ZrZn3 [I4/mmm] by r²SCAN => volume 16.3 A^3/atom
rock-salt YSe [Fm-3m] by PET-OMAD-S (machine-learned potential) => volume 23.0 A^3/atom [experiment: volume = 23.76 Å³/atom (diffraction)]